La3Si2O7Cl3 (P21): calculated and measured properties

Volume. Calculations give 16.38 Å³/atom with r2SCAN meta-GGA. In the lab it is 16.28 Å³/atom (293 K, diffraction).